DFT results

Calculations on Al2CdO4 (P-42m) with r2SCAN yield a computed band gap E_g of 2.95 eV.
With r2SCAN, we obtain for AlScGa2O6 (C2/m) (constrained to the Lu2ScAlO6 lattice) (remark: doubtful) a direction-averaged hole mass m_h (harmonic mean) of 1.031 m_0.
Calculations on corundum-type V2O3 with PBEsol (remark: doubtful) yield a cell volume per atom of 9.4 A^3/atom. As measured, it has a volume of 9.88 Å³/atom (diffraction).
Calculations on CaIrAlSn (Cmc21) (at 2 GPa) with HSE06 yield a N(E) within ~0.2 eV of E_F of 0.383 states/eV per atom.
With WC, we obtain for MgZnHfO4 (Cm) (remark: doubtful: it includes the strain energy of another functional's geometry) an E_f of -2.75 eV/atom.
With PET-MAD-S 1.6 (machine-learned potential), we obtain for AgCaTeF (P4/nmm) (under uniaxial strain of -1% in the [001] direction) a strain energy E_s of 0.294 meV atom⁻¹ and a uniaxial normal stress (compression negative) of -0.450 GPa.
With rVV10, we obtain for CrFe5Tl2 (I4/mmm) (remark: doubtful: it includes the strain energy of another functional's geometry) an E_f of 0.47 eV/atom.
Calculations on SnSc2CdO6 (R3) (under uniaxial strain of +0.5% in the [0001] direction) with r²SCANh yield a computed lowest direct bandgap of 4.118 eV and an optical transition energy (median) of 9.249 eV.
Calculations on MgSnH6 (R-3) with TASK yield a direction-averaged hole mass m_h (harmonic mean) of 2.075 m_0.
Calculations on In3Sc2N5 (C2/m) (+1% uniaxial strain along [001]) with PBEsol yield a conduction-band effective mass of 0.18 m_0.
With PET-OMat-S (machine-learned potential), we obtain for Sn4AgCo15 (P4/mmm) an E_f of 0.17 eV/atom.
Calculations on cubic K2TeBr6 (under uniaxial strain of -2% in the [001] direction) with r2SCAN yield a cell volume per atom of 34.5 A^3/atom. Experiment gives unstrained K2TeBr6 (Fm-3m) a volume of 34.47 Å³/atom (diffraction).
With OFR2, we obtain for PtMo3S7Te (Pm) a N(E) within ~0.4 eV of E_F of 0.150 states/eV per atom.
With PBEsol, we obtain for ZnRuBa2O6 (I4/mmm) (constrained to the Sr2RuZnO6 lattice) a magnetic moment of 0.19 μB per atom.
With r²SCAN+rVV10, we obtain for SnHfSe4 (Imm2) a volumetric mass density of 6.475 g cm⁻³, a mean nearest-neighbor separation of 2.586 Å, an a of 3.769 Å, a lattice parameter b of 5.588 Å, a lattice constant c of 14.93 Å and an avg. NN distance at the Hf site (8 neighbors) of 2.778 Å.
Calculations on Gd2AgZn (P4/mmm) (-1% biaxial strain in the (001) plane) with HSE06 yield a computed band gap E_g of 0.00 eV.
With r²SCAN+D3(BJ), we obtain for CdSe (R-3m) (on the lattice of CdTe) a conduction-band effective mass of 0.13 m_0. As measured, unstrained CdSe (P63mc) has an electron mass of 0.13 m_e (mean value).
With HSE06, we obtain for UCs2S4 (I4/mmm) a conduction-band effective mass of 1.09 m_0.
With HSE06, we obtain for Co2Ru2NbTi (Imm2) (biaxially strained by +1.5% in the (010) plane) a computed band gap E_g of 0.00 eV.
With LDA, we obtain for Ga3B4N4P3 (R3m) a N(E) within ~0.4 eV of E_F of 0.094 states/eV per atom.
With HSE06, we obtain for SiGe4C3 (I-42m) (+1.5% biaxial strain in the (100) plane) a cell volume per atom of 14.2 A^3/atom.
Calculations on C6H8N2 (P2_1/c) with r²SCAN+D4 (remark: doubtful: it includes the strain energy of another functional's geometry) yield an E_f of -0.09 eV/atom.
With PBEsol, we obtain for In2CuS4 (I-4) a N(E) within ~0.2 eV of E_F of 0.751 states/eV per atom.
With rev-vdW-DF2, we obtain for SnC6Si (Amm2) (under uniaxial strain of -1% in the [010] direction) a 193 nm refractive index of 1.226 and a k (193 nm) of 1.062.